DFT results

| formula | symmetry | case | method | remark | result | measured |
|---|---|---|---|---|---|---|
| Al5CuNi4 | P4/m | - | SevenNet-0 (machine-learned potential) | - | C11 166.8 GPa; C12 108.5 GPa; C13 151.7 GPa; C33 202.9 GPa; C44 57.45 GPa | - |
| TaScO4 | Cmmm | - | WC | - | average volume per atom 12 Å³ per atom | - |
| Pd2Pt2GeSi3 | Pm | -4.5% (001) biaxial strain, out-of-plane dimension fixed | DFT (LDA) | - | mean nearest-neighbour distance 2.369 angstrom; minimum distance from Ge to its nearest neighbors 2.435 angstrom; maximum distance from Ge to its first-shell neighbors 2.661 angstrom | - |
| Bi4Pt4GdLa3 | P-43m | +1.5% [001] uniaxial strain, lateral dimensions fixed | DFT-PBE | - | maximum spin magnetic moment on a single atom 6.957 Bohr magnetons; strain energy 2.543 meV per atom; uniaxial stress σ (positive in tension) 1.914 GPa | - |
| MoW3C4 | Amm2 | uniaxial [100] strain of +0.75% | DFT-PBE | - | DOS within ~0.2 eV of E_F 0.169 states/eV per atom; strain energy 0.906 meV per atom; uniaxial stress σ (positive in tension) 4.388 GPa | - |
| NbBiBa2O6 | P4/mmm | - | optB86b-vdW | - | DOS within ~0.2 eV of E_F 0.119 states/eV per atom | - |
| SnMnAgO4 | Pmc21 | - | DFT-r2SCAN | - | magnetic moment per atom 0.0 Bohr magnetons per atom | - |
| Mo3Os | Pm-3n | on the lattice of Nb3Os | DFT-PBE | - | mean nearest-neighbour distance 2.653 angstrom; mean Mo-site bond distance (CN = 14) 2.995 angstrom | - |
| HgZnSe2 | P3m1 | -2% uniaxial strain along [0001] | Stillinger-Weber (force field) | - | average volume per atom 25 Å³ per atom | - |
| CrB-type CaSi | - | pressure: 2 GPa | PET-OMat-S (machine-learned potential) | - | average volume per atom 23 Å³ per atom | CaSi (Cmcm) at ambient pressure: volume = 24.22 Å³/atom (diffraction) |
| Al2In2P3As | R3m | - | DFT-PBE | - | direction-averaged hole mass m_h (harmonic mean) 0.210 m_0 | - |
| Ti2NiSi6 | Immm | - | DFT-PBE | - | average volume per atom 15 Å³ per atom | - |
| ZrPdP2 | P4/nmm | at the lattice parameters of NiZrP2 | DFT-PBE | - | mean nearest-neighbour distance 2.541 angstrom; mean Pd-site bond distance (CN = 8) 2.513 angstrom | - |
| NbS2Cl2 | C2/m | -2.4% uniaxial strain along [100] | MACE-MPA-0+D3(BJ) (machine-learned potential) | - | strain energy 3.342 meV per atom; uniaxial stress σ (positive in tension) -2.039 GPa | - |
| Zn2CdMg3S6 | Pm | - | DFT-PBE | - | direction-averaged hole mass m_h (harmonic mean) 0.572 m_0 | - |
| FeZrBa2O6 | Fm-3m | - | DFT-PBEsol | doubtful: it includes the strain energy of another functional's geometry | ΔH_f -2.7 eV/atom | - |